Computed values

Hf2ZrN (space group Cmmm) / vdW-DF / formation energy: -1.02 eV per atom
Li3TeH (space group Pm-3m) / r²SCAN (remark: without LO-TO splitting) / highest phonon wavenumber at q = 0 (without LO–TO splitting): 738 cm^-1
CdRhNiTl (space group F-43m) / GGA-PBEsol / density of states N(E) averaged over approximately EF ± 0.2 eV: 0.637 states/eV per atom / Fermi velocity averaged over the Fermi surface: 4.428 10⁵ m/s / elastic stiffness c11: 137.7 GPa / elastic stiffness c12: 152.7 GPa / elastic stiffness c44: 72.48 GPa
ThCr2Si2-type LaNi2As2, -0.75% (001) biaxial strain / SCAN / calculated E_gap: 0.00 eV
BaAl2Ge2 (space group I4/mmm) / GGA-PBEsol / formation energy: -0.44 eV per atom
ordered Hf0.5Zr0.5SSe (space group Cm) / HSE06+D3 / shortest S–neighbor distance in the first coordination shell: 2.526 Å / largest S–ligand distance in the first coordination shell: 2.555 Å
IrGa2 (space group Immm) / MACE-MPA-0 (machine-learned potential) / V/N: 14.8 Å3/atom; vs expt.: IrGa2 (Cmcm): volume = 15.32 Å³/atom (diffraction)
TaVN2 (space group P31m), keeping the TaNbN2 lattice / HISS (remark: doubtful) / calculated smallest direct gap: 0.665 eV
Ag2BiGaO4 (space group P-3m1) / MACE-MPA-0 (machine-learned potential) (remark: without LO-TO splitting) / highest phonon wavenumber at q = 0 (without LO–TO splitting): 565 cm^-1
aluminium tantalate (space group I41/a) / r²SCAN (remark: without LO-TO splitting) / highest phonon wavenumber at q = 0 (without LO–TO splitting): 835 cm^-1
BiSb3Te6 (space group Cm) / HSE06+D3(BJ) / calculated E_gap: 0.68 eV; vs expt.: BiSb3Te6 (alloy, R-3m): band gap = 0.17 eV (FTIR absorption edge)
CsLiMgO2 (space group C2/m) / GW (G0W0 from HSE06) / calculated smallest direct gap: 5.941 eV
ordered K0.5Li0.5MgAs (space group P4mm) / GGA-PBEsol / formation energy: -0.61 eV per atom
chalcostibite copper antimony disulfide (space group Pnma), at p = 8 GPa / r²SCAN (remark: without LO-TO splitting) / highest phonon wavenumber at q = 0 (without LO–TO splitting): 392 cm^-1; vs expt.: CuSbS2 (chalcostibite, Pnma): highest zone-centre phonon = 335 cm⁻¹ (film, Raman)
La2In2O2Se3S (space group Pmc21) / r²SCAN / conduction-band effective mass: 0.36 m_e
SnSSe (space group P21/m) / r²SCAN (remark: doubtful: it includes the strain energy of another functional's geometry) / formation energy: -0.47 eV per atom